Task: estimate the r²SCAN+D3(BJ) result for ordered As2S2Te0.5Se0.5 [Imm2] (+1.5% uniaxial strain along [100]).
Answer: energy relative to the unstrained cell 1.324 meV/atom and uniaxial stress, positive in tension 1.045 GPa

Task: estimate the PBE+D3(BJ) result for InSbSeTe2 [R3m] (-1.5% biaxial strain in the (0001) plane).
Answer: strain normal to the (0001) plane 1.718 %

Q: What does HSE06@PBE give for BaGeZr2O6 [Pmm2]?
A: The computed band gap is 4.7 eV.

Task: estimate the AM05 result for wurtzite CdTe.
Answer: volume 35 Å³ per atom
When CdTe (F-43m) is measured, the volume is 34.01 Å³/atom (diffraction).

Q: What does PBEsol give for ordered Zr0.5Ti0.5Si0.5Ge0.5 [Pmm2]?
A: The density of states within about 0.2 eV of the Fermi level is 0.523 states/eV per atom and the mean Fermi velocity is 3.682 10⁵ m/s.

Q: What does PBEsol give for In3AlN4 [Pm] (+1.5% biaxial strain in the (100) plane)?
A: The computed band gap is 0.4 eV.

Q: What does SevenNet-l3i5 (machine-learned potential) give for La2YScO6 [P3m1]?
A: The formation energy is -3.4 eV per atom.

Task: estimate the PBEsol result for Hf4CN [I-4m2] (-0.75% biaxial strain in the (001) plane).
Answer: lattice constant a 4.441 Å, lattice constant c 9.432 Å, density 13.21 g/cm³, mean distance to the nearest neighbour 2.222 Å, shortest distance from C to its first shell of neighbours 2.225 Å and longest distance from C to its first shell of neighbours 2.230 Å

Q: What does PBE give for ScBP2 [C2/m]?
A: The density of states within about 0.2 eV of the Fermi level is 0.281 states/eV per atom.

Task: estimate the HSE06 result for Cd2ZnS3 [P3m1].
Answer: computed band gap 2.2 eV

Q: What does PET-OMAD-S (machine-learned potential) give for CuCoTiO4 [Imma] (-0.5% biaxial strain in the (001) plane)?
A: The energy relative to the unstrained cell is 0.353 meV/atom and the mean in-plane stress, positive in tension is -1.129 GPa.

Task: estimate the PBEsol0 result for ordered GeSe0.5Te0.5 [R-3m].
Answer: computed smallest direct gap 0.883 eV

Task: estimate the PBE result for CaCO3 [Pnma].
Answer: volume 13 Å³ per atom
Experiment gives CaCO3 (Pnma) a volume of 11.35 Å³/atom (diffraction).

Q: What does PBEsol give for ScZnAlO4 [R3m] (-2% biaxial strain in the (0001) plane)?
A: The volume is 10 Å³ per atom.

Q: What does PBE give for ordered RuSn0.75Si0.25 [R3] (remark: doubtful: it includes the strain energy of another functional's geometry)?
A: The formation energy is 0.0 eV per atom.

Task: estimate the PW91 result for ordered CsPbCl2.5Br0.5 [Cmmm].
Answer: electron effective mass 0.28 electron masses